With r2SCAN meta-GGA, we obtain for Ta₃Mo (space group Pmma) a lattice parameter a of 4.627 Å, a lattice parameter b of 3.247 Å and a c lattice constant of 9.236 Å.
Calculations on a (101)-oriented slab of NbIr (about 9 Å thick, with V for the outermost Nb) with HISS yield a theoretical VBM–CBM gap of 0.00 eV.
With r2SCAN meta-GGA, we obtain for the (010) facet of SrPtCuAl₅ (space group Imm2) (18.2 Å film) a density of electronic states g(E) within roughly 0.2 eV on either side of the Fermi level of 0.285 states/eV per atom.
Calculations on a Li atom occupying a Mg lattice site in Ca₃MgO₄ (space group Pmmm) (1 in 4) with r2SCAN+D3(BJ) (remark: doubtful: the moment doesn't fit the electron count, so bands are partly filled on this k-mesh) yield a theoretical largest eigenvalue gap in the neighborhood of the Fermi level of 4.617 eV and a theoretical HOMO-LUMO gap of 0.000 eV.
With DFT (PBEsol), we obtain for the (100) surface of CaCu2As2 (space group P4/nmm) (4.1 Å film) a theoretical VBM–CBM gap of 0.00 eV.
With MACE-MPA-0 (machine-learned potential), we obtain for As substituting for Se (site 2 of 2) in W3Se2Te4 (space group P3m1) (1 in 8) (remark: doubtful: it includes the strain energy of another functional's geometry) a substitution energy E_sub of 1.25 eV.
Calculations on ZrTaSi₂C₄ (space group P1) with SevenNet-l3i5 (machine-learned potential) yield a formation energy of -0.14 eV atom⁻¹.
With r2SCAN meta-GGA, we obtain for YGa (space group Cmcm) a volume per atom of 23.9 Å3/atom. Experiment gives it a volume of 23.79 Å³/atom (diffraction).
Calculations on the (001) facet of LuBiO₄ (space group P2/c) (8.1 Å film) with HSE06 hybrid DFT yield an E_vac − E_CBM of 6.01 eV.
Calculations on the (010) facet of Ru₃Co₂Ni₂ (space group Cm) (5.1 Å film) with HSE06 hybrid DFT (remark: doubtful: the run may have ended in a false, metastable or unconverged electronic or spin state) yield a density of electronic states g(E) within roughly 0.2 eV on either side of the Fermi level of 0.375 states/eV per atom, a DOS spin polarization near EF of 0.58 % and a highest spin moment of any atom of 2.354 μB.
With HSE06+SOC, we obtain for an Er atom occupying a Mg lattice site in MgCN₂ (space group R3̄m) (1 in 16) (remark: doubtful) a theoretical largest eigenvalue gap in the neighborhood of the Fermi level of 1.447 eV, a M_tot per cell of 1.7 μB, a highest spin moment of any atom of 1.786 μB and a maximum absolute local orbital moment of 1.822 μB.
Calculations on a neutral Ru-site vacancy (next to 8 Ti) in Ti₂Ru₃Ga (space group P4/mmm) (24-atom cell) with HSE06 hybrid DFT (remark: doubtful) yield a density of electronic states g(E) within roughly 0.4 eV on either side of the Fermi level of 0.392 states/eV per atom.
Calculations on the (11-20) surface of In2Al2NP3 (space group P3m1) (7.7 Å film) with HSE06 hybrid DFT yield a theoretical VBM–CBM gap of 1.93 eV.
Calculations on the (110) facet of Ag₂Cu₃F₈ (space group C2/m) (10.2 Å film) with PBEsol+U yield an E_vac − E_CBM of 5.47 eV.
With r2SCAN meta-GGA, we obtain for a Li atom occupying a Be lattice site in BeCdSn₂As₄ (space group I4̄2m) (1 in 5) a substitution energy E_sub of 0.40 eV.
With MACE-MPA-0 (machine-learned potential), we obtain for Co₆NiAgCu₄ (space group Cm) a bulk modulus K of 151 GPa.